Calculated properties

According to HSE06+D3, a two-dimensional (2D) nanosheet of zinc telluride (ZnTe) [R-3m] (2L) has a computed lowest direct bandgap of 1.831 eV and a mh* (harmonic average over directions) of 0.244 m_0. In the lab, bulk ZnTe (F-43m) shows a band gap of 2.26 eV.
According to r2SCAN, the (110) surface of AcSCl [F-43m] (22.1 Å film) has a computed lowest direct bandgap of 3.572 eV.
At the HSE06 level, MgNb₂S₄(001) [Pnnm] (thickness t = 6.7 Å) shows a computed lowest direct bandgap of 0.562 eV.
According to HSE06, Rb₂WF₄Cl₂(010) [C2/m] (thickness t = 6.2 Å) has a computed lowest direct bandgap of 1.505 eV.
At the LDA level, ordered Ga₀.₂Al₀.₈N(001) [Immm] (thickness t = 7.2 Å) shows a computed lowest direct bandgap of 0.664 eV.
At the HISS level, Al2B3P4As [R3m] shows a computed lowest direct bandgap of 2.699 eV.
At the HSE06 level, SnTaNbO₆(010) [Cm] (thickness t = 5.8 Å) shows a computed lowest direct bandgap of 3.978 eV.
According to HISS+SOC, a two-dimensional (2D) nanosheet of silver tetrachloroaurate (AgAuCl₄) [C2/c] (2L) has a computed lowest direct bandgap of 2.976 eV.